Compound & Space group & System & Theory & Volume [Å³ per atom] & experiment \\
\hline
ordered CdTe$_{0.25}$Se$_{0.75}$ & #121 & - & r2SCAN+rVV10 & 30 & - \\
W & - & spin-paired calculation & DFT-r2SCAN & 16 & W (Im-3m): volume = 15.85 Å³/atom (298 K, diffraction) \\
CdAs & #61 & - & DFT-r2SCAN & 24 & - \\
Ni2Mn3O8 & C2/m & - & DFT-HSE06 & 10 & - \\
Ho$_2$NBr$_2$ & #166 & - & r2SCAN+rVV10 & 22 & - \\
SnGaSr & #194 & - & r2SCAN+rVV10 & 28 & volume = 27.91 Å³/atom (diffraction) \\
CdCaSi$_2$P$_4$ & #5 & - & r2SCAN+rVV10 & 21 & - \\
Zr$_3$ScSb$_2$ & #107 & - & DFT-r2SCAN & 23 & - \\
NiOsSb4 & C2/m & - & r2SCAN+rVV10 & 21 & - \\
Al$_2$Ge$_2$O$_7$ & #162 & - & DFT-r2SCAN & 12 & Al2Ge2O7 (C2/c): volume = 11.39 Å³/atom (diffraction) \\
Co$_2$LaGe$_2$ & #139 & - & DFT-r2SCAN & 17 & - \\
Mo7ReS16 & Amm2 & - & r2SCAN+rVV10 & 18 & - \\
NdNiP2 & I-4m2 & - & DFT-r2SCAN & 18 & - \\
GeSb$_4$Se$_4$ & #164 & - & r2SCAN+rVV10 & 27 & - \\
Cu7Ag & P4/mmm & - & DFT-r2SCAN & 12 & - \\
NpLiSb$_2$ & #129 & - & r2SCAN+rVV10 & 25 & - \\
Pd$_3$Co$_4$ & #166 & spin-paired calculation & DFT-r2SCAN & 12 & - \\
Ho3CuSi2 & Pnma & - & DFT-r2SCAN & 22 & - \\
Y$_2$PbTe$_4$ & #10 & - & r2SCANh & 36 & - \\
Ti$_4$MnS$_8$ & #164 & - & r2SCAN+rVV10 & 18 & - \\
Zr5CuBi3 & P63/mcm & - & r2SCAN+rVV10 & 22 & volume = 22.81 Å³/atom (293 K, diffraction) \\
Fe$_5$Ge & #164 & - & DFT-r2SCAN & 12 & - \\
MnPr$_2$N$_3$ & #71 & - & r2SCAN+rVV10 & 15 & - \\
La2Mn3FeSi4 & P-4m2 & - & DFT-r2SCAN & 18 & - \\
AlIn$_2$P$_3$ & #119 & - & DFT-HSE06 & 24 & - \\
Bi$_2$OS$_2$ & #129 & - & r2SCAN+D4 & 22 & - \\
SnTa2O6 & C2/c & - & DFT-HSE06 & 13 & SnTa2O6 (Cc): volume = 12.85 Å³/atom (diffraction) \\
SnAg$_4$Se$_5$ & #14 & - & r2SCAN+rVV10 & 24 & - \\
Sn$_5$Ir$_3$Ac$_2$ & #72 & - & DFT-r2SCAN & 24 & - \\
La$_2$SbI$_2$ & #166 & - & r2SCAN+rVV10 & 39 & - \\
PtLaSr & #62 & - & r2SCAN+rVV10 & 30 & - \\
CuBSeS & #9 & - & DFT-r2SCAN & 15 & - \\